1. InAlN<sub>2</sub> (P3m1, trigonal): PBE0@PBE calculated band-gap energy 2.79 eV; vs experiment: Al0.5In0.5N (alloy, wurtzite, P63mc): optical gap 2.56 eV (film, sputtered on sapphire, degenerate n-type 10^20-10^21 cm-3, Burstein-Moss shifted)
2. In<sub>2</sub>GaPAs<sub>2</sub> (Cm, monoclinic): PBE0@PBE calculated band-gap energy 1.58 eV
3. PbSnO2Cl2 (Pc), sheet, 2 layers: rev-vdW-DF2 calculated band-gap energy 2.07 eV
4. lithium metaniobate (P4mm, tetragonal): PBE0@PBE calculated band-gap energy 4.51 eV; vs experiment: LiNbO3 (R3c): optical gap 3.68 eV (direct, stoichiometric composition)
5. CdHgTe2 (P3m1), (11-20) surface, 4.6 Å film: HSEsol calculated band-gap energy 2.58 eV
6. SnGe3Te4 (Cm): DFT-HSE06 calculated band-gap energy 0.48 eV
7. MoSTe (R3m, rhombohedral), freestanding sheet, 2 layers: DFT-r2SCAN calculated band-gap energy 0.00 eV
8. HfSn<sub>2</sub>SSe<sub>5</sub> (Cm, monoclinic), freestanding sheet, 1 layer: DFT (LDA) calculated band-gap energy 0.29 eV
9. CdZnS<sub>2</sub> (P3m1, trigonal): GLLB-SC calculated band-gap energy 2.75 eV
10. zinc(II) iodide (P-3m1, trigonal): HSE06@PBE calculated band-gap energy 2.70 eV; vs experiment: ZnI2 (I41/acd): band gap 4.75 eV
11. KO3Cl phase II (R3m), (11-20) surface, 11.4 Å film: DFT-r2SCAN calculated band-gap energy 5.86 eV; vs experiment: bulk KO3Cl (P21/m): band gap 8.0 eV (reflection and photoemission yield spectra)
12. InGa3P2Sb2 (Fmm2): DFT-PBE calculated band-gap energy 0.00 eV
13. Mg<sub>2</sub>Cd<sub>2</sub>HgTe<sub>5</sub> (C2, monoclinic): DFT-PBEsol calculated band-gap energy 1.01 eV
14. chalcopyrite magnesium silicon diphosphide, (110) face, 12.2 Å film: DFT-PBEsol calculated band-gap energy 1.13 eV; vs experiment: bulk MgSiP2 (chalcopyrite, I-42d): band gap 2.34 eV (UV-vis-NIR transmittance)
15. edgarbaileyite (Hg<sub>6</sub>Si<sub>2</sub>O<sub>7</sub>): PBE+D3(BJ) calculated band-gap energy 1.32 eV
16. BaCa<sub>2</sub>Sb<sub>2</sub> (P-3m1, trigonal), (11-20) face, 5.1 Å film: HSE06@PBE calculated band-gap energy 1.82 eV
17. Nb<sub>4</sub>C<sub>5</sub> (I4/m, tetragonal): PW91 calculated band-gap energy 0.00 eV
18. 1T-SnSSe: HSE06@PBE calculated band-gap energy 1.40 eV; vs experiment: SnSSe (alloy, P-3m1): band gap 1.59 eV (nanostructure, diffuse reflectance)
19. NaBa<sub>2</sub>O<sub>6</sub>Cl (Fm-3m, cubic): DFT-PBEsol (remark: doubtful) calculated band-gap energy 0.84 eV
20. Cd<sub>2</sub>PCl (P3m1, trigonal), freestanding sheet, 3 layers: PBEsol+D3 calculated band-gap energy 0.00 eV
21. rock-salt CsCl (Fm-3m), (001) surface, 6.9 Å film: SCAN calculated band-gap energy 5.40 eV; vs experiment: bulk CsCl (Pm-3m): band gap 8.1 eV
22. argutite (germanium(IV) oxide), (001) face, 7.2 Å film: DFT-PBE calculated band-gap energy 0.43 eV; vs experiment: bulk GeO2 (rutile, P42/mnm): optical gap 5.35 eV (direct-allowed transition)
23. FeCl2 (P42/mnm), (100) surface, 5.9 Å film: DFT-PBE (remark: not the ground state) calculated band-gap energy 0.00 eV
24. L12 TiZn<sub>3</sub> (Pm-3m, cubic), (111) face, 11.1 Å film: revPBE calculated band-gap energy 0.00 eV